Calculated properties

Al2SnTe4 [#97]; r²SCAN+rVV10; volume per atom 31.2 Å3/atom
Y2AcS4 [#63]; r2SCAN; theoretical density 5.10 g/cc; formation energy ΔEcp relative to the most competing phases 2 meV atom⁻¹; cohesive energy 5.80 eV/atom; N(EF) 0.26 per eV per atom
Bi12Se19 [#12]; r²SCAN+rVV10; theoretical minimum vertical gap between the valence and conduction bands 0.61 eV
Nb3WIr2Pt6 [Pmm2]; r2SCAN; theoretical density 18.05 g/cc; cohesive energy 6.93 eV/atom; N(EF) 0.526 per eV per atom
RhMo2O6 [#136]; r2SCAN; shear modulus G 108 GPa; E 286 GPa
NbCoAl [#62]; r2SCAN; K0 179 GPa
LaRh [#194]; r2SCAN; formation energy -0.82 eV/atom [experiment: LaRh (Cmcm): formation enthalpy = -113 kJ/mol (298 K, high temperature calorimetry)]
VBO4 [#82]; r²SCAN+rVV10; K0 22 GPa
TaVO5 (001) surface [#85]; PET-MAD; non-dissociative H2O adsorption energy for structures optimised and evaluated with a machine-learning interatomic potential -0.78 eV
Li2NbF6 [P-31m], ion: F, by: vacancy, directions: 3; r²SCAN (on a learned potential's structures, which DFT didn't relax again where its forces were small, with any size correction from that potential's own relaxations); activation barrier for fluorine vacancy migration in three dimensions 0.48 eV
VSbO5 [#9]; r²SCAN+U; K0 144 GPa
ScB3C3 [#193]; r2SCAN; formation energy -0.35 eV/atom
Mg2PtAl [#194]; r2SCAN; formation energy -0.76 eV/atom
CsAc3Sb2Te2 (0001) surface [#166]; r²SCAN+rVV10; surface energy γ 0.41 J/m²
CuV2O6 [Pbam], (010) surface; r2SCAN; IP 7.28 eV
Cs11La13N2Se18S5 [Pm]; r2SCAN; net magnetic moment μ 0.00 μB per atom
Ba2AgP [#166]; r2SCAN; formation energy -0.79 eV/atom
LaAlN2 (102) surface [#122]; r2SCAN; surface energy γ 1.29 J/m²
RbMgBi [#129]; r2SCAN; volume per atom 36.0 Å3/atom
Li8TaO6 [#2]; HSE06; theoretical minimum vertical gap between the valence and conduction bands 1.81 eV
CaMg3O4 [#194]; r2SCAN; volume per atom 10.3 Å3/atom
ordered Mg0.2Cd0.8Te [#119]; HSE06; theoretical minimum vertical gap between the valence and conduction bands 1.85 eV; bandgap calculated with spin–orbit coupling (SOC) 1.56 eV
CrVO4-type GaPO4; HSE06; theoretical minimum vertical gap between the valence and conduction bands 5.56 eV; theoretical density 4.38 g/cc [experiment: GaPO4 (P3121): band gap = 7.1 eV, density = 3570 kg/m³]
PbMg6Se8 [#225]; r²SCAN+rVV10; theoretical density 4.97 g/cc; cohesive energy 3.56 eV/atom; N(EF) 0.057 per eV per atom